PET-MAD-S 1.6 (machine-learned potential) gives Ir2Au2Ga3Al3 (space group Pm) (-1.6% uniaxial strain along [001]) a volume per atom of 16.4 Å³/atom. PET-OMat-S (machine-learned potential) gives PtCu₃Al₈ (space group C222) a volume per atom of 15.4 Å³/atom. GFN1-xTB (tight binding) gives In₃GaN₄ (space group Cm) (-1.2% biaxial strain in the (100) plane) a volume per atom of 15.9 Å³/atom. r2SCAN predicts that Hf₈C₃N₃ (space group C2/m) (-1% biaxial strain in the (001) plane) has a volume per atom of 13.5 Å³/atom. PBEsol gives MnFePt₆ (space group P4/mmm) a volume per atom of 14.4 Å³/atom. rev-vdW-DF2 predicts that MoSeS (space group P-3m1) (-0.5% uniaxial strain along [11-20]) has a volume per atom of 19.1 Å³/atom. SevenNet-l3i5 (machine-learned potential) predicts that CaF2-type NiSi₂ (+2% biaxial strain in the (111) plane) has a volume per atom of 13.5 Å³/atom. In the lab, unstrained NiSi2 (Fm-3m) shows a volume of 13.17 Å³/atom (diffraction). PBEsol predicts that ScMn6Sn6 (space group P6/mmm) (no spin) has a volume per atom of 15.9 Å³/atom.